DFT results

Zn2NCl (R3m) by PET-OMat-S+D3(BJ) (machine-learned potential) => lowest zone-center optical phonon frequency (negative if imaginary) 66.58 1/cm
Mo3TlTe3 (P63/m), (10-10) surface, 8.4 Å film by rSCAN => vacuum work function 3.8 eV
manganese rhenium germanide MnReGe2 (P21) by DFT-PBEsol => cell volume per atom 14 Å3/atom
B2 AgGd by DFT-PBEsol => cell volume per atom 24 Å3/atom [experimental value: volume 24.51 Å³/atom (diffraction)]
hafnium tungsten oxide HfWO4 (P-1), (100) slab, 10.0-Å-thick slab by DFT (LDA) => ionization energy 3.6 eV
In2CO (P3m1), (11-20) surface, 3.7 Å film by DFT-PBE => surface energy per unit area 0.7 J m⁻²
SiGe5 (I-4m2), (100) surface, 6.0 Å film, hydrogen-capped by DFT-r2SCAN => calculated band gap 1.7 eV
SnSi2Ge (Fmm2) by DFT-r2SCAN => B0 68 GPa
In, (111) film, about 9 Å thick, with Sb for the outermost In by revPBE => calculated band gap 0.0 eV
tetragonal BaFe2As2 (I4/mmm) by DFT (LDA) (remark: doubtful) => near-Fermi-level density of states (DOS, window half-width ≈ 0.2 eV) 0.657 states/eV per atom
(100)-oriented rutile CrO2 surface (P42/mnm), 6.6-Å-thick slab by PET-OMat-S (machine-learned potential) => surface energy per unit area 1.2 J m⁻²
(110)-oriented B2 AlFe surface, 10.2-Å-thick slab by DFT-PBEsol => near-Fermi-level density of states (DOS, window half-width ≈ 0.2 eV) 1.035 states/eV per atom, spin polarization near EF -51.67 %, maximum local spin moment 1.970 μ_B